Calculated properties

Within DFT-PBEsol, RuNi (R-3m) (+3% biaxial strain in the (0001) plane) is found to have an atomic volume of 12.5 A^3/atom.

cubic cobalt monosilicide (F-43m, No. 216) was studied in DFT-PBE, where its atomic volume equals 16.4 A^3/atom.

Within rev-vdW-DF2, BN (Fmm2) (+1.2% uniaxial strain along [100]) is found to have an atomic volume of 9.0 A^3/atom. In experiments on unstrained BN (F-43m), the volume is 5.91 Å³/atom (diffraction).

Within PET-OMat-S (machine-learned potential), monoclinic Ge5N8Si (Pm, No. 6) is found to have an atomic volume of 12.3 A^3/atom.

Within PBE+D3(BJ), rhombohedral AsClTa (R3m, No. 160) is found to have an atomic volume of 19.3 A^3/atom.

Within SCAN, rhombohedral HZO (R-3m, No. 166) (external pressure of 6 GPa) is found to have an atomic volume of 10.5 A^3/atom.

Within rev-vdW-DF2, ZnFeSe2 (P-4m2) (+1% uniaxial strain along [001]) is found to have an atomic volume of 21.3 A^3/atom.

rhombohedral In2STe (R-3m, No. 166) was studied in DFT-r2SCAN, where its atomic volume equals 26.2 A^3/atom.

trigonal AlIn5N6 (P3m1, No. 156) was studied in PBEsol+D3(BJ), where its atomic volume equals 14.6 A^3/atom.

tetragonal O9Sr3Ti2Zr (P4/mmm, No. 123) was studied in rigid-ion Morse (force field), where its atomic volume equals 12.9 A^3/atom.

Si5C4Ge (R3m) (at 2.5 GPa) was studied in DFT-PBEsol (remark: doubtful: the cell's symmetry or starting geometry may have kept it from a lower structure), where its atomic volume equals 12.1 A^3/atom.

trigonal InN3Sc2 (P-3m1, No. 164) (-1% strain applied along the [0001] axis) was studied in DFT-r2SCAN, where its atomic volume equals 11.7 A^3/atom.